Within HSE06, trigonal Pb$_2$PoO$_6$ (P$\bar{3}$1m, trigonal) is found to have a calculated E$_g$^dir of 2.22 eV and a calculated E$_g$^SOC of 1.44 eV.
MnC2O4·2H2O (C2/c) was studied in r2SCAN+U+rVV10, where its shear modulus G equals 15 GPa and its Young's modulus equals 38 GPa.
Within r2SCANh, monoclinic Sr$_4$Ce$_4$O$_{11}$(O$_2$) (Pm, monoclinic) is found to have a net magnetization of 0.00 μB per atom.
Within r2SCAN+rVV10, Na2Zn11S12 (P-3m1) is found to have a bulk modulus of 64 GPa.
monoclinic bismuth indium selenide BiInSe$_2$ (P2$_1$/m, monoclinic) (orbitals: Bi In Se) was studied in r2SCAN+rVV10, where its calculated monolayer E$_g$,dir − E$_g$ equals 0.00 eV, its monolayer ionization potential equals 4.35 eV, its vacuum level offset ΔE$_{vac}$ between the two sides of an isolated layer equals 0.00 eV, its calculated band gap shift of the free-standing single layer relative to the bulk equals 0.65 eV and its net sheet magnetisation of a free-standing layer equals 0 μB per nm².
ThAgAsO (P4/nmm) was studied in r2SCAN, where its shear modulus G equals 59 GPa and its Young's modulus equals 153 GPa.
monoclinic lithium actinium niobium oxide LiAc$_2$NbO$_6$ (P2$_1$/c, monoclinic) was studied in G0W0 with spin-orbit coupling, where its calculated E$_g$ equals 5.53 eV.
trigonal intermetallic TaW$_2$(01$\bar{1}$1) surface (P$\bar{3}$m1, trigonal) was studied in r2SCAN, where its E$_{surf}$ equals 3.21 J m⁻².
trigonal Ra$_3$Pb$_6$Te$_2$Se$_7$(2$\bar{1}$$\bar{1}$2) surface (P$\bar{3}$1m, trigonal) was studied in r2SCAN+rVV10, where its VBM depth below vacuum equals 4.45 eV.
Within HSE06, orthorhombic silver tantalum fluoride AgTaF$_8$ (Cmmm, orthorhombic) is found to have a calculated E$_g$^dir of 2.57 eV and a calculated E$_g$^SOC of 2.57 eV.
Within r2SCAN, rhombohedral magnesium nitride Mg$_3$N$_2$ (R$\bar{3}$, rhombohedral) is found to have a ΔE$_f$ of -0.72 eV per atom. Experiment gives Mg3N2 (cubic, Ia-3) a formation enthalpy of -461 kJ/mol.
Within r2SCAN, antiperovskite Co$_3$SnC is found to have a V/N of 11.2 Å^3/atom.
Within PBEsol, tetragonal rhenium ruthenium aluminum silicide ReRuAlSi$_2$ (I4mm, tetragonal) is found to have a bulk modulus of 232 GPa.
Within r2SCAN, KNbO3 (P-1) is found to have a ΔE$_f$ of -2.74 eV per atom. Measurements on KNbO3 (orthorhombic perovskite, Amm2) find a formation enthalpy of -1336 kJ/mol (powder, 298 K, oxide melt solution calorimetry with thermochemical cycle).
HgSb2F12 (R-3) was studied in r2SCAN+rVV10, where its bulk modulus equals 22 GPa.
trigonal BPH (P$\bar{3}$m1, trigonal) was studied in r2SCAN, where its net magnetization equals 0.00 μB per atom.
Within r2SCAN, the (031) surface of Ni3Ga2GeSi3 (Pmmn) (no spin) is found to have an E$_{surf}$ of 1.25 J m⁻².
V$_{\mathrm{Ag}}$ (q = 0) in trigonal silver platinum selenide AgPt$_2$Se$_3$ (P$\bar{3}$m1, trigonal) was studied in r2SCAN+rVV10, where its vacancy-induced Δμ$_{tot}$ equals 0.00 Bohr magnetons.
Within r2SCAN+rVV10, triclinic V$_2$O$_5$·3H$_2$O (P1, triclinic) is found to have a calculated E$_g$^dir of 2.10 eV.
Within optB86b-vdW, β-SnS (Cmcm, orthorhombic) is found to have a V/N of 24.0 Å^3/atom. Experiment gives SnS (Pnma) a volume of 24.19 Å³/atom (diffraction).
cubic cesium protactinium oxide CsPaO$_3$ (Pm$\bar{3}$m, cubic) was studied in r2SCAN, harmonic, where its lowest optical phonon frequency ω$_{opt}$(Γ) in r2SCAN (< 0 if imaginary) equals 111 1/cm, its highest Γ-point phonon frequency without LO-TO splitting (r2SCAN) equals 326 1/cm, its minimum r2SCAN phonon frequency at cell-doubling zone-boundary points (negative if imaginary) equals 78 1/cm, its frequency of the leading phonon instability in r²SCAN (negative, 0 if no mode is unstable) equals 0 1/cm, its ω$_{max}$ (r2SCAN) equals 753 1/cm and its centre of gravity of the r²SCAN vibrational density of states equals 232 1/cm.
Within BEEF-vdW, on RPBE's structures, tetragonal intermetallic IrCu$_2$Zn(104) surface (P4/nmm, tetragonal) (slab: large) is found to have a ΔE$_{ads}$ of O* (DFT, BEEF-vdW) of 0.42 eV, an E$_{ads}$ of CO (BEEF-vdW) of -1.89 eV and an oxygen adsorption energy minus CO adsorption energy calculated with the BEEF-vdW functional of 2.31 eV.
hexagonal silver aluminum oxide Ag$_5$Al$_6$O$_{12}$ (P$\bar{6}$2m, hexagonal) was studied in r2SCAN (remark: the magnetic order is undecided), where its maximum atomic magnetic moment μ$_{max}$ equals 0.07 Bohr magnetons, its net magnetization equals 0.02 T, its abs(P(E$_F$)) equals 50 % and its energy advantage of parallel spin alignment over the best alternative arrangement equals 3 meV per magnetic atom.
Within r2SCAN, v$_{\mathrm{Al}}$ (q = 0) in chrysoberyl (BeAl$_2$O$_4$) is found to have a vacancy-induced Δμ$_{tot}$ of 3 Bohr magnetons.
Within r2SCAN, v$_{\mathrm{O}}$ (q = 0) in zircon-type ScAsO$_4$ (I4$_1$/amd, tetragonal) is found to have a vacancy-induced Δμ$_{tot}$ of 0.00 Bohr magnetons.
Within r2SCAN, monoclinic aluminum sulfide Al$_2$S$_3$ (Cc, monoclinic) is found to have a crystallographic density D$_x$ of 2.28 g/cm^3 and a cohesive energy of 4.45 eV per atom. Experiment gives Al2S3 (P61) a cohesive energy of 4.59 eV per atom (heats of formation). Experiment gives Al2S3 (γ, ordered-vacancy wurtzite type, trigonal) a density of 2.36 g/cm³.
tetragonal La$_2$NSe(101) surface (P4/nmm, tetragonal) was studied in r2SCAN, where its E$_{surf}$ equals 0.57 J m⁻².
orthorhombic niobium molybdenum oxide NbMoO$_4$ (Pbcn, orthorhombic) was studied in r2SCAN, where its V/N equals 11.3 Å^3/atom.
Within r2SCAN, monoclinic palladium selenide Pd$_5$Se$_4$ (P2$_1$/c, monoclinic) is found to have a shear modulus G of 30 GPa and a Young's modulus of 82 GPa.
Within optB86b-vdW, WSeS (P321) is found to have a V/N of 20.1 Å^3/atom.
orthorhombic intermetallic MoGaAl(010) surface (Fdd2, orthorhombic) was studied in r2SCAN, where its E$_{surf}$ equals 1.61 J m⁻².
HoWO4Br (P-1) was studied in r2SCAN, where its crystallographic density D$_x$ equals 6.62 g/cm^3 and its decomposition energy (negative if stable) equals -14 meV atom⁻¹.